Computed values

r2SCANh run on lanthanum tantalum oxynitride (Fmmm) finished: ΔH_f = -2.22 eV/atom
r2SCANh run on Cu4Al4TeO32S7 (Cm) finished: magnetic moment per atom = 0.00 Bohr magnetons per atom
DFT-r2SCAN run on Sn4LiSe5 (I4/m) finished: modulus of elasticity in shear = 23 GPa, Young's modulus E = 61 GPa
DFT-r2SCAN run on Ir3Ni3Ti2 (Pmmm) finished: atomic volume = 12.9 A^3/atom
DFT-HSE06 run on V2GaK3O8 (P-3m1) finished: calculated smallest direct band-gap energy E_g,dir = 4.98 eV, calculated band-gap energy (incl. SOC) = 4.98 eV
r2SCAN+rVV10 run on WYB4 (Pbam), spin-unpolarized finished: ΔH_f = -0.65 eV/atom
DFT-r2SCAN run on In2O5P (P-1) finished: atomic volume = 12.6 A^3/atom [experiment: volume = 12.28 Å³/atom (diffraction)]
r2SCAN+rVV10 run on HgCaO2 (R-3m) finished: density = 8.18 g/cm3, formation energy ΔE_cp relative to the most competing phases = 138 meV/atom, E_coh = 3.98 eV/atom
r2SCAN0 run on WSr16Si7O32 (P1) finished: density = 4.82 g/cm3, formation energy ΔE_cp relative to the most competing phases = 37 meV/atom
DFT-r2SCAN run on Ga5CoU (P4/mmm), (100) surface finished: surface energy = 1.46 J m⁻²
the study of a defect (r2SCAN, against HSE06's band edges) run on SnTiO4 (Cmmm), Mn_Ti finished: defect formation energy (DFE) with E_F at the center of the band gap, under defect-favoring growth conditions = 0.19 eV
DFT-r2SCAN run on IrLaSi (P213) finished: density = 9.05 g/cm3, formation energy ΔE_cp relative to the most competing phases = -68 meV/atom, E_coh = 6.34 eV/atom, electronic density of states at the Fermi level N(E_F) = 0.31 per eV per atom
DFT-PBEsol run on W2Nb2Ta (Cmcm) finished: ΔH_f = -0.05 eV/atom
DFT-r2SCAN run on Nb2SrBa3O9 (P63/mmc) finished: magnetic moment per atom = 0.00 Bohr magnetons per atom
DFT-r2SCAN run on osmium monoboride (P-6m2) finished: modulus of elasticity in shear = 233 GPa, Young's modulus E = 578 GPa
DFT-r2SCAN run on BeFe2Ti3 (P4/mmm) finished: magnetic moment per atom = 0.00 Bohr magnetons per atom